C1 Ge2 O2 (I$\bar{4}$m2) by PBE+D3(BJ) → lattice parameter along the a axis 3.131 Å, length of lattice vector c 12.41 Å, mass density 5.169 g/cm3, average nearest-neighbor distance 1.846 Å, average spacing between neighboring layers 6.203 Å
R8 germanium, Si$_\text{Ge}$ (site 1 of 2), 1 in 32 by PBEsol → lattice parameter along the a axis 9.840 Å, length of lattice vector c 5.862 Å, ⟨d$_{NN}$⟩ (dopant site, 4-fold coordination) 2.442 Å, volume change per atom -0.501 %
NaCrSe2 (R-3m) by r²SCAN → lattice parameter along the a axis 3.760 Å, length of lattice vector c 20.30 Å [experiment: a = 3.708 Å (α-NaFeO2 type, hexagonal axes)]
Se1 Te11 (P1) by PBEsol → lattice parameter along the a axis 5.905 Å, unit-cell parameter b 8.583 Å, length of lattice vector c 8.583 Å
Sc3InN4 (R-3m) by PBEsol → lattice parameter along the a axis 3.207 Å, length of lattice vector c 31.10 Å, mass density 5.499 g/cm3, average nearest-neighbor distance 2.246 Å, mean interatomic distance between indium and its 6 nearest neighbouring atoms 2.305 Å
Mo1 O12 W3 (P4), Ta$_\text{W}$ (site 3 of 3), 1 in 6 by PBE → lattice parameter along the a axis 5.376 Å, length of lattice vector c 8.035 Å, ⟨d$_{NN}$⟩ (dopant site, 5-fold coordination) 1.939 Å, volume change per atom 2.355 %
romarchite (tin(II) oxide) by r2SCAN+D3(BJ) → lattice parameter along the a axis 3.795 Å, length of lattice vector c 4.784 Å [experiment: a = 3.804, c = 4.826 Å (tetragonal PbO (B10) type)]
Si4 Ta1 Ti3 (Pmmm), Mg$_\text{Ti}$ (site 1 of 3), 1 in 12 by PBE → lattice parameter along the a axis 3.645 Å, unit-cell parameter b 4.368 Å, length of lattice vector c 7.560 Å, ⟨d$_{NN}$⟩ (dopant site, 12-fold coordination) 2.842 Å, volume change per atom 0.447 %
Ge2SiN4 (Pm), Sb substituting for Si (site 1 of 2), 16.7% Sb by PBE → lattice parameter along the a axis 8.051 Å, unit-cell parameter b 3.102 Å, length of lattice vector c 8.025 Å, ⟨d$_{NN}$⟩ (dopant site, 4-fold coordination) 2.085 Å, volume change per atom 3.089 %
As1 Hg2 I1 (R3m) by LDA → lattice parameter along the a axis 4.437 Å, length of lattice vector c 22.33 Å
2H-carborundum (P6$_{3}$mc) by PBE → lattice parameter along the a axis 3.092 Å, length of lattice vector c 5.074 Å [experiment: a = 3.081, c = 5.037 Å (2H, 300 K)]
SnPtSe4 (C2/m) by PBE+D3(BJ) → lattice parameter along the a axis 12.75 Å, unit-cell parameter b 3.810 Å, length of lattice vector c 6.577 Å, mass density 7.596 g/cm3, average nearest-neighbor distance 2.564 Å, conventional unit-cell parameter β 120.5 deg
Hg1 Sr1 (R$\bar{3}$m) by PBEsol → lattice parameter along the a axis 5.544 Å, length of lattice vector c 6.792 Å, mass density 7.942 g/cm3, average nearest-neighbor distance 3.395 Å, mean interatomic distance between strontium and its 8 nearest neighbouring atoms 3.395 Å
FeCoB2, (010) film, about 8 Å thick (on the ordered crystal's own axes) by PBEsol → lattice parameter along the a axis 3.007 Å, unit-cell parameter b 5.191 Å, average nearest-neighbor distance 1.912 Å, thickness d from the bottommost to the topmost atom 6.725 Å
Br2 Cu1 O2 Sr2 (I4/mmm) by PBE+D3(BJ) → lattice parameter along the a axis 3.992 Å, length of lattice vector c 17.10 Å [experiment: a = 3.991, c = 17.136 Å (single crystal, single-crystal X-ray diffraction)]
C5 Ta4 W1 (I4/m) by PBE → lattice parameter along the a axis 7.046 Å, length of lattice vector c 4.453 Å, mass density 14.54 g/cm3, average nearest-neighbor distance 2.210 Å, shortest interatomic contact 2.205 Å
MgSn5O6 (Cm) by PBE+D3(BJ) → lattice parameter along the a axis 10.83 Å, unit-cell parameter b 5.431 Å, length of lattice vector c 7.182 Å, mass density 5.713 g/cm3, average nearest-neighbor distance 2.129 Å, conventional unit-cell parameter β 100.9 deg
collapsed tetragonal CaFe2As2 (I4/mmm), Co substituting for Fe, 1 in 10 by PBEsol → lattice parameter along the a axis 3.926 Å, length of lattice vector c 10.24 Å, ⟨d$_{NN}$⟩ (dopant site, 4-fold coordination) 2.299 Å, volume change per atom -0.110 %
Mo3 S3 Se5 W1 (P3m1) by PBE+D3(BJ) → lattice parameter along the a axis 3.227 Å, length of lattice vector c 24.95 Å
CaCdGeP2 (P63mc) by PBEsol → lattice parameter along the a axis 3.956 Å, length of lattice vector c 16.73 Å
Ag1 Cl1 Ga1 Sb1 (R3m) by PBE → lattice parameter along the a axis 4.355 Å, length of lattice vector c 21.48 Å
Ga1 N2 Sc1 (R$\bar{3}$m) by LDA → lattice parameter along the a axis 3.081 Å, length of lattice vector c 14.62 Å, mass density 5.914 g/cm3, average nearest-neighbor distance 2.144 Å, shortest interatomic contact 2.131 Å
CuPt-ordered In$_{2}$AsSb by PBEsol → lattice parameter along the a axis 4.460 Å, length of lattice vector c 21.88 Å
Ga1 In2 N4 Sc1 (P3m1) by PBEsol → lattice parameter along the a axis 3.445 Å, length of lattice vector c 11.01 Å